- rock-salt PbSe (space group Fm-3m): PBEsol compression modulus 54 GPa [measured: bulk modulus 54.1 GPa]